In experiments on CaMoO4 (tetragonal scheelite, I41/a), the band gap is 4.5 eV (single crystal, optical absorption). r²SCAN predicts that CaMoO4 [I41/amd] has a calculated E_g of 4.21 eV. r²SCAN predicts that tetragonal Ba2CuSi2O7 [P-421m] has a calculated E_g of 1.56 eV. r²SCAN predicts that tetragonal Sr2Cu2SeSF2 [P4mm] has a calculated E_g of 1.89 eV. r2SCAN+U+rVV10 gives monoclinic Al2VCl8 [C2/c] a calculated E_g of 3.49 eV. r²SCAN predicts that marcasite NaO2 has a calculated E_g of 0.80 eV. r2SCAN+rVV10 gives monoclinic InSbS [Cm] a calculated E_g of 0.97 eV. r²SCAN gives orthorhombic Sr2PdO3 [Immm] a calculated E_g of 0.58 eV. r²SCAN predicts that double perovskite Sr2GdSbO6 has a calculated E_g of 4.53 eV. r²SCAN gives tetragonal Be2SnSiP4 [I-4] a calculated E_g of 1.17 eV. In experiments on MgSb2O6 (P42/mnm), the optical gap is 4.05 eV (the middle of three measurements from 3.86 to 4.3 eV, at an unstated temperature). r²SCAN gives tetragonal MgSb2O6 [P42/mnm] a calculated E_g of 2.11 eV. r²SCAN gives triclinic V7S8 [P-1] a calculated E_g of 0.00 eV. r2SCAN+U predicts that MgMn(CO3)2 [R-3] has a calculated E_g of 4.51 eV. r2SCAN+rVV10 predicts that orthorhombic HIO3 [P212121] has a calculated E_g of 3.59 eV. r²SCAN gives tetragonal EuClF [P4/nmm] a calculated E_g of 1.07 eV. r²SCAN predicts that cubic AgZnCr4Se8 [F-43m] has a calculated E_g of 0.00 eV. r2SCAN+U gives monoclinic NaHoNiWO6 [P21] (remark: 4f levels left out) a calculated E_g of 3.46 eV. Measurements on CsPb(CO3)F (P-6m2) find a band gap of 4.15 eV. r²SCAN gives hexagonal CsPb(CO3)F [P-6m2] a calculated E_g of 3.98 eV. r2SCAN+U gives triclinic V4OF11 [P1] a calculated E_g of 1.30 eV. r²SCAN predicts that trigonal ordered Mg0.2Zn0.8S [P3m1] has a calculated E_g of 2.81 eV. r²SCAN predicts that Ba5V3O12F apatite has a calculated E_g of 4.45 eV. r2SCAN+U+rVV10 gives orthorhombic In2Cr2F7 [Cmmm] a calculated E_g of 0.00 eV. r²SCAN gives tetragonal TbBi2O4Br [P4/mmm] (remark: 4f levels left out) a calculated E_g of 1.79 eV. r²SCAN predicts that tetragonal Zn2GeSe4 [I-42m] has a calculated E_g of 2.00 eV. r2SCAN+rVV10 predicts that tetragonal NpOI [P4/nmm] has a calculated E_g of 1.35 eV.